DFT results

| Formula | Symmetry | Functional | Remark | Result | measured |
|---|---|---|---|---|---|
| rocksalt sodium iodide | - | r²SCAN+rVV10 | - | bulk modulus 19 GPa | bulk modulus 15.95 GPa |
| HfGeTe4 | Cmc2_1 | HSE06+D3 | - | formation energy -0.57 eV/atom | - |
| ZrCoH6 | F-43m | r2SCAN | - | density 4.33 g/cm³; energy above competing phases 20 meV/atom; cohesive energy 3.31 eV/atom; states at Fermi level 0.17 per eV per atom | - |
| Bi2ScInO6 | R3 | r2SCAN | - | hydrostatic piezoelectric coefficient 33.4 pC/N; least principal strain coefficient in a field along the polar axis 9.1 pC/N; largest piezoelectric shear coefficient 167.1 pC/N; largest coupling of a shear thickness vibration 53.0 % | - |
| Ti3PtBe3Si2 | P-62m | r2SCAN | - | density 6.01 g/cm³; energy above competing phases 31 meV/atom; cohesive energy 5.18 eV/atom; states at Fermi level 0.49 per eV per atom | - |
| DyPd2Sn | P63/mmc | r2SCAN | 4f levels left out | theoretical band gap 0.00 eV | - |
| NaCaBe4As4 | Cmmm | r²SCAN+rVV10, for the best-conducting or the mean polarisation | - | energy of the lowest plasmon for the best-conducting or the mean polarisation 1.81 eV | - |
| silver chromium disulfide | R3m | r2SCAN | - | hole mass in the heaviest direction 2.61 mₑ; holes' distance to the next band at their edge 0.00 eV; electrons' least distance to the next band, among the states near their edge 0.45 eV; holes' least distance to the next band, among the states near their edge 0.00 eV | - |